First-principles data

## In8Al15GeAs20Sb4 (P3m1)
AM05 results
remark: doubtful: the moment doesn't fit the electron count, so bands are partly filled on this k-mesh
maximum site-projected spin moment: 0.095 Bohr magnetons

## Ta4WMo, (110) film, about 9 Å thick, with Cr for the outermost W
DFT (PBEsol) results
density of electronic states g(E) within roughly 0.2 eV on either side of the Fermi level: 0.953 states/eV per atom
DOS spin polarization near EF: -2.59 %

## Sr5Ga2Sn (Fmmm), neutral missing Sr atom (VSr) (8-fold site), 32-atom cell, from the pure elements
DFT-LDA results
remark: doubtful: it includes the strain energy of another functional's geometry
formation energy E_f: 1.7 eV

## Ta2ZnCl6 (C2/m)
HSE06+D3(BJ) results
calculated VBM–CBM gap: 0.0 eV

## Sc2Zr3C4 (C2/m), (110) surface, 12.5 Å film
vdW-DF2 results
remark: doubtful: it includes the strain energy of another functional's geometry
surface formation energy: 2.6 J m⁻²

## TiPd12Sn3 (P4/mmm), Sb at the Sn position (SbSn) (site 2 of 2), 1 in 6
SOGGA results
substitutional energy: 0.5 eV

## Ti2Pt9Ge (P4/mmm), Cu at the Pt position (CuPt) (site 1 of 4), 1 in 18
DFT (PBEsol) results
density of electronic states g(E) within roughly 0.4 eV on either side of the Fermi level: 0.582 states/eV per atom

## In2GaTe2Se (I4mm), neutral Se-on-Te antisite (next to 1 Ga and 5 In), 30-atom cell
HSEsol results
density of electronic states g(E) within roughly 0.4 eV on either side of the Fermi level: 0.383 states/eV per atom

## V2Ru (P-3m1)
MACE-MPA-0 (machine-learned potential) results
V/N: 14 Å3/atom

## Mn2FeAl3 (P4/mmm), Ga at the Al position (GaAl) (13-fold site), 1 in 12
hybrid DFT (HSE06) results
remark: doubtful: it includes the strain energy of another functional's geometry
substitutional energy: 0.3 eV

## Si4CSn2Ge (Cm)
HISS results
V/N: 20 Å3/atom

## Nb3SeS (Cmcm)
r2SCAN+D3(BJ) results
V/N: 18 Å3/atom

## SrSnF6 (Fm-3m), In substituting for Sn, 1 in 4
WC results
net spin magnetization integrated over the cell: 1 Bohr magnetons
maximum site-projected spin moment: 0.141 Bohr magnetons

## InBiTe (Pnma)
DFT (r2SCAN) results
V/N: 36 Å3/atom

## Ir2Co3 (I4/mmm), Pd at the Ir position (PdIr), 1 in 10
r2SCAN-L results
density of electronic states g(E) within roughly 0.4 eV on either side of the Fermi level: 1.177 states/eV per atom
DOS spin polarization near EF: -34.51 %
net spin magnetization integrated over the cell: 26.25 Bohr magnetons
maximum site-projected spin moment: 1.790 Bohr magnetons

## FeZn2 (I4/mmm), (110) surface, 5.5 Å film
DFT (PBEsol) results
workfunction: 4.4 eV

## B20 cobalt monosilicide, Sb at the Co position (SbCo), 1 in 16
SOGGA11 results
calculated E_gap (HOMO-LUMO): 0.000 eV

## Rh7Ni (Fm-3m)
OFR2 results
density of electronic states g(E) within roughly 0.4 eV on either side of the Fermi level: 1.367 states/eV per atom
DOS spin polarization near EF: -3.41 %
maximum site-projected spin moment: 0.932 Bohr magnetons

## InGaP2 (R-3m), neutral P vacancy (next to 1 P), 32-atom cell, from the pure elements
r2SCAN+D3(BJ) results
formation energy E_f: 1.5 eV

## Bi2SeO6(110) surface (Ccce), 5.3 Å film
DFT-LDA results
E_vac − E_CBM: 3.7 eV

## LaPdZnGe2(100) surface (I-4m2), 4.2 Å film
DFT (r2SCAN) results
density of electronic states g(E) within roughly 0.2 eV on either side of the Fermi level: 0.322 states/eV per atom

## Cu2SiSe2S (Cmc21)
SCAN0 results
remark: doubtful: it includes the strain energy of another functional's geometry
mixing energy relative to Cu2SiS3 and Cu2SiSe3 in the Cmc21 structure: 15.18 meV atom⁻¹

## AuCu4In (F-43m), Cd at the In position (CdIn), 1 in 4
vdW-DF3-opt1 results
substitutional energy: 0.1 eV

## Pb2SeTe (I41/amd), (110) surface, 8.9 Å film
DFT (r2SCAN) results
calculated VBM–CBM gap: 1.3 eV
experimental value: bulk PbSe0.5Te0.5 (alloy, Fm-3m): band gap 0.3 eV (300 K, optical gap)